Benchmark for LuCuS2 (Pnma)

### Volume
| source | value | notes |
|---|---|---|
| r2SCAN+rVV10 | 19.41 Å³/atom | calculated |
| hybrid DFT (HSE06) | 20.13 Å³/atom | calculated |
| DFT (r2SCAN) | 19.69 Å³/atom | calculated |
| r2SCAN+D4 | 19.47 Å³/atom | calculated |
| DFT (PBE) | 20.02 Å³/atom | calculated |
| expt. | 20.06 Å³/atom | diffraction |